Formula  Symmetry  Case  expt.  Theory  Calculated widest DOS gap near the Fermi level E$_{F}$ [eV]  Calculated E$_{LUMO}$ − E$_{HOMO}$ [eV]
CdS$_{6}$Zn$_{5}$  P3m1  -  -  GGA-PBE  1.524  1.524
ordered CdSe$_{0.2}$Te$_{0.8}$  R3m  antimony incorporated on the tellurium sublattice (site 1 of 4), 8.33% Sb doping  undoped CdSe0.2Te0.8 (alloy, F-43m): band gap 1.43 eV (photoluminescence)  PBE+D3(BJ)  0.248  0.000
In2GaN3  P63mc  -  -  HSE03  0.927  0.927
ordered GaSe$_{0.5}$S$_{0.5}$  P3m1  neutral selenium vacancy (site 1 of 4), 48 atoms/cell  -  LDA  0.466  0.466
Al$_{2}$GaInP$_{4}$  Pm  mercury incorporated on the indium sublattice, 1 out of 4  -  LDA  0.930  0.000
LiNbO3-type ZnSnO3  R3c  -  band gap 3.4 eV  PBEsol+D3  1.296  1.296
orthorhombic FeS$_{2}$  -  neutral hydrogen interstitial defect, 48 atoms/cell  -  r²SCAN  1.333  0.000
t-Se  -  substitutional iodine impurity, 1 out of 27  undoped Se (P3121): band gap 1.74 eV  r2SCAN+D3(BJ)  0.533  0.000
Ge$_{4}$S$_{2}$SeTe  -  two-dimensional structure  -  GGA-PBEsol  0.901  0.901
C$_{2}$SiTi  P3m1  +2% biaxial strain in the (0001) plane, indexed on the ordered cell  -  LDA  1.151  1.151
AlIn$_{2}$N$_{3}$  Cmc2$_{1}$  neutral native indium interstitial, 24 atoms/cell  -  GGA-PBE  0.449  0.000
ordered Sn$_{0.75}$Si$_{0.25}$S$_{2}$  -  neutral sulfur vacancy (site 3 of 3) in a sheet, 24 atoms/cell  -  LDA  0.421  0.421